First-principles data

According to MACE-MPA-0 (machine-learned potential), ScLa2InO6 (R3, no. 146) has a G_Hill of 54.29 GPa, a Young's modulus (Voigt–Reuss–Hill average) of 137.6 GPa, an elastic constant C11 of 239.7 GPa, an elastic constant C12 of 117.5 GPa, an elastic constant C13 of 56.68 GPa and an elastic constant C33 of 89.25 GPa. At the SevenNet-l3i5 (machine-learned potential) level, Ta2Nb2CrN5 (C2/m, no. 12) shows a G_Hill of 62.08 GPa, a Young's modulus (Voigt–Reuss–Hill average) of 170.5 GPa, a Poisson's ratio (Voigt–Reuss–Hill average) of 0.373, a polycrystalline P-wave velocity of 5.373 km s⁻¹, a polycrystalline shear wave velocity of 2.417 km s⁻¹ and a θ_D from the mean sound velocity of 371.1 K. At the PBEsol level, Hg2Zn2S3Se (P3m1, no. 156) shows a G_Hill of 20.67 GPa, a Young's modulus (Voigt–Reuss–Hill average) of 55.89 GPa, an elastic constant C11 of 84.79 GPa, an elastic constant C12 of 47.25 GPa, an elastic constant C13 of 47.04 GPa and an elastic constant C33 of 120.8 GPa. At the PET-OMat-S (machine-learned potential) level, MnZnPI (Cm, no. 8) (remark: doubtful) shows a G_Hill of 11.05 GPa, a Young's modulus (Voigt–Reuss–Hill average) of 29.56 GPa, a Poisson's ratio (Voigt–Reuss–Hill average) of 0.338, a polycrystalline P-wave velocity of 3.250 km s⁻¹, a polycrystalline shear wave velocity of 1.608 km s⁻¹ and a θ_D from the mean sound velocity of 179.1 K. According to WC, HfO2 (P4_2/nmc, no. 137) has a G_Hill of 67.08 GPa, a Young's modulus (Voigt–Reuss–Hill average) of 181.5 GPa, an elastic constant C11 of 402.4 GPa, an elastic constant C12 of 244.0 GPa and an elastic constant C13 of 73.13 GPa. In the lab, HfO2 (P21/c) shows a shear modulus of 109.2 GPa (powder, sonic resonance at room temperature). In the lab, HfO2 (monoclinic, P21/c) shows a Young's modulus of 240 GPa (298 K). According to PBEsol+D3(BJ), Hg4SeS3 (P-43m, no. 215) (remark: doubtful) has a G_Hill of 12.16 GPa, a Young's modulus (Voigt–Reuss–Hill average) of 34.27 GPa, an elastic constant C11 of 70.88 GPa, an elastic constant C12 of 59.05 GPa, an elastic constant C44 of 19.61 GPa and a Poisson's ratio (Voigt–Reuss–Hill average) of 0.409. According to PET-OMat-S (machine-learned potential), RbAu4Cd6 (P-6m2, no. 187) has a G_Hill of 13.21 GPa, a Young's modulus (Voigt–Reuss–Hill average) of 36.48 GPa, an elastic constant C11 of 69.92 GPa, an elastic constant C12 of 44.93 GPa, an elastic constant C13 of 41.69 GPa and an elastic constant C33 of 63.64 GPa. According to PET-OMat-S+D3(BJ) (machine-learned potential), Cd3Zn3STe5 (P3m1, no. 156) has a G_Hill of 16.66 GPa, a Young's modulus (Voigt–Reuss–Hill average) of 44.58 GPa, an elastic constant C11 of 67.62 GPa, an elastic constant C12 of 37.37 GPa, an elastic constant C13 of 29.08 GPa and an elastic constant C33 of 86.55 GPa.